DFT results

At the PW91 level, cubic perovskite CsCdF3 (Pm-3m) (-2.4% biaxial strain in the (001) plane, other dimensions held) shows a computed band gap E$_g$ of 3.42 eV.

According to PBE0, AgCu$_3$O$_2$ (Cmce) has a computed band gap E$_g$ of 2.60 eV.

According to PBEsol, Ge$_4$HfN$_8$Si (R3m) has a computed band gap E$_g$ of 1.91 eV.

According to GW (G0W0 from PBE), AlN$_2$Y (P3m1) has a computed band gap E$_g$ of 2.50 eV.

According to HSE06@PBE, In3GaSe4 (P3m1) (-2.4% uniaxial strain along [1-100]) has a computed band gap E$_g$ of 1.11 eV.

According to HSE06, chalcopyrite lithium indium ditelluride (+3% biaxial strain in the (001) plane) has a computed band gap E$_g$ of 2.06 eV. As measured, unstrained LiInTe2 (chalcopyrite, I-42d) has a band gap of 1.46 eV.

At the r2SCAN level, zinc germanium dinitride (P-6m2) shows a computed band gap E$_g$ of 0.00 eV. Experimentally, ZnGeN2 (orthorhombic, Pna21) has a band gap of 3.3 eV.

At the TASK level, rock-salt silver monochloride (+3% biaxial strain in the (110) plane, other dimensions held) shows a computed band gap E$_g$ of 2.52 eV. In the lab, unstrained AgCl (rock-salt, Fm-3m) shows a band gap of 3.2 eV (300 K, indirect).

According to HSE06, O$_6$PbSr$_2$Ti (I4/m) has a computed band gap E$_g$ of 3.11 eV.

According to PBE+rVV10L, Al4Se3S (P3m1) has a computed band gap E$_g$ of 1.15 eV.

At the PBE0@PBE level, Sr3Si2P4 (C2/c) shows a computed band gap E$_g$ of 2.23 eV.

According to HSE06, ordered W$_{0.5}$Mo$_{0.5}$S$_2$ (Pm) has a computed band gap E$_g$ of 0.00 eV. Measurements on W0.5Mo0.5S2 (alloy, P63/mmc) find a band gap of 1.4 eV (photoluminescence at ambient conditions).